Debye temperature: calculated and measured

1T-SnSe2 (P-3m1). Calculations give 225.3 K with HSE06+D3(BJ), 205.1 K with r²SCAN+D3(BJ) and 206 K with r²SCAN+rVV10. Experiment gives 180 K (1T, CdI2-type, powder, calorimetric, low-temperature heat capacity).

Th3P4-type La3S4. Calculations give 257 K with r²SCAN and 311.6 K with GGA-PBEsol. Experiment gives 227 K (calorimetric, low-temperature heat capacity).

rock-salt MnSe. Calculations give 331 K with r²SCAN. Measurements give 360 K (cubic).

AuCu3-type USn3. Calculations give 200 K with r²SCAN. In the lab it is 250 K (powder, Mössbauer lattice temperature at the Sn site, using bare 119Sn mass, 119Sn Mössbauer spectroscopy), 195 K (Cu3Au type, calorimetric) and 196 K (calorimetric, high-temperature limit, from heat capacity above the low-temperature region).

collapsed tetragonal CaFe2As2 (I4/mmm). Calculations give 411.5 K with PET-OMAD-S (machine-learned potential) and 427.9 K with GGA-PBEsol. Measurements give 267 K (single crystal, calorimetric, relaxation calorimetry).

LuPd2Sn (Fm-3m). Calculations give 215 K with r²SCAN, 212.4 K with GGA-PBEsol and 214.1 K with optB88-vdW. Measurements give 246 K (cubic L21 Heusler, ceramic, calorimetric, relaxation calorimetry).

hexagonal TiB2. Calculations give 1229 K with r²SCAN, 1233 K with GGA-PBEsol and 1246 K with LDA. Experiment gives 1010 K, 1024 K, 807 K (calorimetric, low-temperature heat capacity) and 1217 K (from elastic constants, resonant ultrasound spectroscopy).

YCuAs2 (P4/nmm). Calculations give 311.4 K with PET-OMAD-S (machine-learned potential) and 364.1 K with GGA-PBEsol. Measurements give 265 K (polycrystal, calorimetric, heat-pulse calorimetry).

Eu2O2(SO4) (C2/c). Calculations give 373 K with GGA-PBEsol, 394 K with PBE0 and 390 K with r²SCAN. Measurements give 360 K (powder, calorimetric, common value for Y, La and Eu compounds, +/-50 K, heat-pulse calorimetry).

spinel CdCr2Se4. Calculations give 271 K with HSE, 250 K with GGA-PBE and 263 K with r²SCAN. Measurements give 360 K (spinel, 90 K).

zinc-blende GaAs (F-43m). Calculations give 352 K with PBE0, 341.6 K with LDA and 348.1 K with r²SCAN. Experiment gives 348 K (zinc blende, from elastic constants), 355 K (zincblende), 350 K and 360 K (effective value at 300 K).

Zr2Rh (I4/mcm). Calculations give 131 K with r²SCAN. Experiment gives 212 K (calorimetric) and 188 K (calorimetric, ac calorimetry).